DFT results

We ran HSE06 on berndtite (stannic sulfide) (space group P-3m1) ((0001) in-plane biaxial strain of -3.6%, no out-of-plane cell relaxation) and found that its calculated energy band gap is 2.10 eV. In experiments on unstrained SnS2 (P-3m1), the band gap is 2.34 eV (indirect absorption edge at 5-300 K).

When Ga5AlAs6 (space group P3m1) (+0.8% uniaxial strain along [1-100]) is calculated with GGA-PBEsol, the calculated energy band gap is 0.15 eV.

We ran HSE06@PBE on SnGeO4 (space group Pmn21) and found that its calculated energy band gap is 2.37 eV.

We ran GGA-PBEsol on A15 GeV3 (space group Pm-3n) (+3% [111] uniaxial strain) and found that its calculated energy band gap is 0.00 eV. As measured, unstrained GeV3 (A15, Pm-3n) has a band gap of 0 eV (a metal, no gap).

We ran GGA-PBEsol on GeSi2N4 (space group Pm) (-2% biaxial strain in the (100) plane) and found that its calculated energy band gap is 3.84 eV.

When cubic dimagnesium germanide is calculated with GW (G₀W₀@PBE), the calculated energy band gap is 0.53 eV. As measured, it has a band gap of 0.57 eV (0 K, indirect).

When tetragonal Li2Nb2O7Sr (space group I4/mmm) ((001) in-plane biaxial strain of +2%, no out-of-plane cell relaxation) is calculated with r²SCAN, the calculated energy band gap is 1.96 eV.

When tetragonal AuBr2Cu (space group P-4m2) is calculated with r2SCAN+D3(BJ), the calculated energy band gap is 0.60 eV.

When Ba4BiSb (space group I4mm) (-0.8% biaxial strain in the (001) plane) is calculated with GGA-PBE, the calculated energy band gap is 0.00 eV.

When hexagonal MoS4W (space group P-6m2) is calculated with HSEsol, the calculated energy band gap is 1.34 eV. As measured, MoS4W (alloy, P63/mmc) has a band gap of 1.4 eV (photoluminescence at ambient conditions).

When tetragonal AgNi (space group P4/mmm) (uniaxial ε_[001] = +2.4%, ε⊥ = 0) is calculated with GGA-PBEsol, the calculated energy band gap is 0.00 eV.

When wurtzite indium monoarsenide (biaxially strained by -3% in the (0001) plane) is calculated with B3PW91, the calculated energy band gap is 0.54 eV. In experiments on InAs (wurtzite, P63mc), the band gap is 0.48 eV (nanostructure, 10 K, polarized photocurrent spectroscopy).

When hexagonal Ge2Sb2Te5 (space group P-3m1) (+1% uniaxial strain along [1-100]) is calculated with GGA-PBE, the calculated energy band gap is 0.16 eV. Experiment gives unstrained Ge2Sb2Te5 (hexagonal, P-3m1) an optical gap of 0.5 eV.

We ran GGA-PBEsol on monoclinic HfO6SiZr (space group P2) (+4.5% [010] uniaxial strain) and found that its calculated energy band gap is 4.59 eV.

We ran LDA on hexagonal In4SSe3 (space group P-6m2) (remark: doubtful: the gap is so narrow that the bands may be crossed or inverted) and found that its calculated energy band gap is 0.13 eV.

We ran HSE06@PBE on Mg2CdCaSe4 (space group Cm) (+3% biaxial strain in the (001) plane, other dimensions held) and found that its calculated energy band gap is 2.55 eV.